Q: What does DFT-PBE give for a 2D slab of Hf2ZrSeS5?
A: The calculated maximum bandgap in the neighbourhood of the Fermi energy is 1.057 eV and the calculated energy gap between occupied and unoccupied states is 1.057 eV.

Task: estimate the PBE0+D3(BJ)-ATM result for Sc2InGaO6 (Cm).
Answer: calculated maximum bandgap in the neighbourhood of the Fermi energy 5.842 eV and calculated energy gap between occupied and unoccupied states 5.842 eV

Task: estimate the EAM (force field) result for a neutral Ag vacancy (site 2 of 2) in 4H-Ag (P63/mmc) (36-atom cell, from the pure elements).
Answer: formation energy E_f 1.0 eV

Task: estimate the rev-vdW-DF2 result for a neutral Ga antisite on the Ge site (site 1 of 2) in GaGe2SbTe5 (P3m1) (36-site supercell).
Answer: average outward displacement of the defect's nearest neighbors -0.019 Å and max. displacement of host atoms 0.041 Å

Task: estimate the DFT-PBEsol result for the (0001) surface of corundum-type Ga2O3 (slab thickness = 11.2 Å).
Answer: electron affinity 4.1 eV
Experiment gives Ga2O3 (C2/m) an electron affinity of 4 eV.

Q: What does DFT-PBEsol give for CoNiCu2Al6 (P3m1)?
A: The E_f is -0.4 eV atom⁻¹.

Q: What does DFT-PBE give for Heusler Ni2MnSn (Fm-3m)?
A: The unit-cell edge length a is 6.059 Å, the crystal density is 8.690 g/cm³, the mean distance to the closest neighbouring atom is 2.624 Å and the separation of the closest pair of atoms is 2.624 Å.
Experimentally, it has a = 6.046 Å (X-ray diffraction at room temperature).

Q: What does GFN1-xTB (tight binding) give for ordered In0.5Ga0.5N (Pmn21)?
A: The bulk modulus B is 87 GPa.

Task: estimate the DFT-PBEsol result for the (11-20) surface of alpha-GeTe (slab thickness = 6.3 Å).
Answer: calculated lowest direct bandgap 0.632 eV

Q: What does DFT-PBEsol give for In6SbAs4P (Cm)?
A: The Hill-averaged shear modulus GH is 24.85 GPa, the Young's modulus E in the Hill approximation is 64.70 GPa, the νH is 0.302, the Vickers hardness (empirical model) is 3.753 GPa, the isotropic aggregate VP is 3.987 km/s and the shear sound speed (polycrystalline) is 2.125 km/s.

Task: estimate the DFT-PBE result for a 2D slab of ordered NbSTe0.5Se0.5 (remark: doubtful).
Answer: electronic density of states near the Fermi level (within about 0.4 eV) 0.687 states/eV per atom

Q: What does DFT-PBE give for the (010) surface of ordered Ga0.5Al0.5Sb (Pmc21) (slab thickness = 22.5 Å)?
A: The ionization potential is 4.4 eV.

Q: What does PBE0@PBE give for a neutral O vacancy (site 2 of 3) in Sn3GeO8 (Cmmm) (24-atom cell)?
A: The calculated maximum bandgap in the neighbourhood of the Fermi energy is 2.814 eV and the calculated energy gap between occupied and unoccupied states is 2.814 eV.

Q: What does PET-OMat-S (machine-learned potential) give for the (11-20) surface of Si3Ge2Sn (P3m1) (hydrogen-terminated film, 4.0 Å thick)?
A: The surface energy referenced to the bulk and molecular H2 is 0.104 J m-2.

Task: estimate the HSE06@PBE result for the (110) surface of LiAlF4 (P-43m) (slab thickness = 11.7 Å).
Answer: calculated lowest direct bandgap 8.912 eV

Q: What does DFT (r2SCAN) give for Sn substituting for Al in YAl2 (Fd-3m) (1 in 16)?
A: The electronic density of states near the Fermi level (within about 0.4 eV) is 0.420 states/eV per atom.

Q: What does DFT-PBEsol give for the (001) surface of cubic ZrN (slab thickness = 6.8 Å)?
A: The mean distance to the closest neighbouring atom is 2.214 Å, the geometric slab thickness excluding atomic radii is 4.690 Å and the separation of the closest pair of atoms is 2.145 Å.

Task: estimate the DFT-PBEsol result for Cs2SiF6 (Fm-3m).
Answer: unit-cell edge length a 8.836 Å, crystal density 3.928 g/cm³, mean distance to the closest neighbouring atom 2.040 Å and mean nearest-neighbour (NN) distance of cesium for a coordination number of 12 3.162 Å
In experiments on it, a = 8.87 Å (K2PtCl6 type).

Task: estimate the DFT-PBE result for a neutral interstitial H atom in Z-phase NbCrN (vs. pure elements, 24 atoms/cell).
Answer: formation energy E_f 0.4 eV

Q: What does HSE06@PBE give for the (010) surface of In3AlGa2P3As3 (Cm) (slab thickness = 12.2 Å)?
A: The ionization potential is 5.4 eV.

Q: What does DFT-PBE give for Al3In2Ga3N8 (P-4)?
A: The electron band mass is 0.18 m_e.

Task: estimate the DFT-PBEsol result for the (11-20) surface of Pb4GeSeTe4 (R3m) (slab thickness = 4.4 Å).
Answer: ionization potential 4.7 eV

Q: What does DFT-PBEsol give for ordered AlAs0.5Sb0.5 (Cm)?
A: The unit-cell edge length a is 5.936 Å, the unit-cell parameter b is 5.291 Å, the unit cell dimension c is 5.878 Å, the crystal density is 5.106 g/cm³, the mean distance to the closest neighbouring atom is 2.619 Å and the β (conventional cell) is 118.0 deg.

Q: What does DFT (LDA) give for CdHgZn2S4 (Pm)?
A: The volume per atom is 21 Å3/atom.